Computed values

| crystal | space group | case | functional | remark | result | experimental value |
|---|---|---|---|---|---|---|
| AlGaNAs | R3m | (11-20) facet, film thickness 3.5 Å | GGA-PBEsol | - | ionization potential 5.43 eV | - |
| Zn2CdSTe2 | Cm | V_{S}⁰, pure-element reservoirs, 36-atom supercell | LDA | doubtful: it includes the strain energy of another functional's geometry | E_f 3.61 eV | - |
| GaBNAs | Pmn21 | - | vdW-DF-cx | doubtful: it includes the strain energy of another functional's geometry | formation enthalpy -0.37 eV per atom | - |
| B1 aluminum nitride | - | (110) facet, film thickness 4.3 Å | GGA-PBE | - | electron work function 4.39 eV | AlN (P63mc): work function = 4.7 eV |
| ruthenium | Fm-3m | (311) facet, film thickness 6.9 Å | GGA-PBE | - | average DOS within approximately ±0.2 eV of the Fermi level 1.538 states/eV per atom | - |
| magnesium zinc oxide (MgZn2O3) | P21 | - | HSE06@PBE | - | theoretical largest gap near EF 3.099 eV; theoretical E_gap (HOMO-LUMO) 3.099 eV | MgZn2O3 (alloy, P63mc): band gap = 3.99 eV (film, optical transmission) |
| gallium aluminum arsenide (GaAlAs2) | R3m | Ga_{i}⁰, cell size N_atoms = 32 | GGA-PBE | - | theoretical E_gap (HOMO-LUMO) 0.000 eV | - |
| NiCu3 | R-3m | (11-20) surface, 4.9 Å film | LDA | - | average DOS within approximately ±0.2 eV of the Fermi level 0.734 states/eV per atom | - |
| alpha-SnS | Pnma | neutral H interstitial, 32-atom cell, S-rich | rVV10 | - | E_f 1.13 eV | - |
| cadmium mercury selenide (CdHgSe2) | P1 | - | PBEsol0 | - | theoretical largest gap near EF 1.114 eV; theoretical E_gap (HOMO-LUMO) 1.114 eV | - |
| In2Si2O7 | C2/m | neutral O vacancy (site 2 of 3), 33-atom cell, from the pure elements | LDA | doubtful: it includes the strain energy of another functional's geometry | E_f 5.88 eV | - |
| AlGa3As2Sb2 | P3m1 | - | GGA-PBE | without LO-TO splitting | highest phonon wavenumber at q = 0 (without LO–TO splitting) 315 cm^-1 | - |
| Zn5HgS4Se2 | Cm | - | Stillinger-Weber (force field) | - | bulk modulus B0 78 GPa | - |
| 2H-tungsten disulfide | - | - | LDA (VWN) | - | conduction-band effective mass 0.52 m0 | - |
| BiSbSe2Te | - | V_{Te}⁰ (next to 4 Bi and 2 Sb) in a sheet, cell size N_atoms = 20 | r²SCAN | - | theoretical E_gap (HOMO-LUMO) 0.000 eV | - |
| molybdenum manganese cobalt phosphide (MoMnCo2P2) | Pmn21 | - | GGA-PBEsol | - | atomic volume 11.4 Å^3/atom | - |
| BiSbS3 | C2/m | sheet, 1 layer | PET-OMat-S+D3(BJ) (machine-learned potential) | - | energy of cleavage 0.33 J m-2 | - |
| intermetallic Pt2Au | C2/c | - | optB88-vdW | - | average DOS within approximately ±0.4 eV of the Fermi level 1.198 states/eV per atom | - |
| titanium niobium germanide (TiNbGe2) | Cmmm | (010) facet, film thickness 9.4 Å | PW91 | - | theoretical energy band gap 0.00 eV | - |
| cadmium zinc telluride (CdZnTe2) | P3m1 | - | GGA-PBEsol | - | theoretical energy band gap 0.75 eV | - |
| Pb4SeS3 | Pm-3m | - | rVV10+SOC | - | atomic volume 28.0 Å^3/atom | - |
| cadmium mercury zinc sulfide (CdHg2Zn5S8) | Pm | - | LDA | - | conduction-band effective mass 0.12 m0 | - |
| alpha-Ga2O3 | R-3c | (0001) surface, 9.0 Å film | HSE06@PBE | - | theoretical energy band gap 4.62 eV | bulk Ga2O3 (α, corundum, R-3c): band gap = 5.1 eV |
| magnesium cadmium zinc oxide (MgCdZn2O4) | Amm2 | (010) facet, film thickness 8.0 Å | HSEsol | - | theoretical minimum direct band gap 0.646 eV | - |
| intermetallic BaSr4 | R-3m | - | LAK | - | average DOS within approximately ±0.4 eV of the Fermi level 1.173 states/eV per atom | - |
| intermetallic HfNi | - | (001)-oriented slab, roughly 10 Å in thickness, outermost Hf sites occupied by Zr | PW91 | - | theoretical energy band gap 0.00 eV | - |
| 3R graphite (carbon) | - | nanosheet, 5-layer slab | rev-vdW-DF2 | - | average distance from each atom to its closest neighbor 1.423 angstrom; thickness between the outermost atoms 13.27 angstrom; mean interlayer distance 3.318 angstrom | - |
| niobium diselenide | P63/mmc | - | GGA-PBE | - | average DOS within approximately ±0.2 eV of the Fermi level 0.858 states/eV per atom | - |
| diamond cubic Si | Fd-3m | - | PET-OMat-S (machine-learned potential) | - | atomic volume 20.4 Å^3/atom | volume = 20.02 Å³/atom (diffraction) |
| cobalt distannide | I4/mcm | (101) facet, film thickness 4.1 Å | GGA-PBEsol | - | surface energy 1.00 J m-2 | - |
| LaP3O9 | C2221 | N substituting for O (site 4 of 5), 1 in 18 | SevenNet-l3i5 (machine-learned potential) | - | substitutional energy 5.28 eV | - |
| zinc-blende GaAs | F-43m | neutral As vacancy, 32-atom cell, Ga-rich | GGA-PBEsol | - | E_f 2.68 eV | - |